| compound | space group | method | result | lab value |
|---|---|---|---|---|
| SrLaTa2O3N3 | P1 | DFT-HSE06 | computed E_g (direct) 2.06 eV; computed band gap in the presence of spin-orbit coupling 2.02 eV; computed minimum direct band gap with spin-orbit coupling 2.02 eV | - |
| triclinic Ti2O(PO4)2·2H2O | P-1 | DFT-HSE06 | computed E_g (direct) 4.51 eV; computed band gap in the presence of spin-orbit coupling 4.51 eV | - |
| monoclinic In2TiF6 | C2/m | DFT-HSE06 | computed E_g (direct) 2.31 eV; computed band gap in the presence of spin-orbit coupling 2.10 eV | - |
| orthorhombic BaZnZr2N4 | Cmcm | DFT-HSE06 | computed E_g (direct) 1.60 eV; computed band gap in the presence of spin-orbit coupling 1.49 eV | - |
| orthorhombic Ca5Zr3F22 | P21212 | DFT-HSE06 | computed E_g (direct) 7.78 eV; computed band gap in the presence of spin-orbit coupling 7.78 eV | - |
| trigonal Li2Ac3OsO9 | P-3m1 | DFT-HSE06 | computed E_g (direct) 0.40 eV | - |
| orthorhombic GeS | Pmma | DFT-HSE06 | computed E_g (direct) 0.80 eV; computed band gap in the presence of spin-orbit coupling 0.63 eV; computed minimum direct band gap with spin-orbit coupling 0.80 eV | GeS (Pnma): smallest direct gap 1.6 eV (single crystal, room-temperature absorption); GeS (orthorhombic, Pnma): band gap 1.8 eV |
| orthorhombic FrGeF5 | Imma | DFT-HSE06 | computed E_g (direct) 7.76 eV; computed band gap in the presence of spin-orbit coupling 7.33 eV; computed minimum direct band gap with spin-orbit coupling 7.43 eV | - |
| monoclinic CaLa2B10O19 | C2 | DFT-HSE06 | computed E_g (direct) 7.62 eV; computed band gap in the presence of spin-orbit coupling 7.53 eV | band gap 8.3 eV |
| monoclinic CsMnTiBr6 | C2 | DFT-HSE06 | computed E_g (direct) 2.61 eV | - |
| tetragonal AlTi2O4 | I-4 | r²SCAN+U | computed E_g (direct) 0.77 eV | - |
| Ba2GeSe4 | P21/m | DFT-HSE06 | computed E_g (direct) 2.35 eV; computed band gap in the presence of spin-orbit coupling 2.29 eV | - |